Calculated properties

With G0W0 from r2SCAN, we obtain for cubic Tm<sub>2</sub>O<sub>3</sub> (remark: 4f levels left out) a least direct gap by G0W0 from r2SCAN of 6.32 eV and an excess of the least direct gap over the band gap by G0W0 from r2SCAN of 0.02 eV. As measured, it has a band gap of 5.48 eV (optical spectra).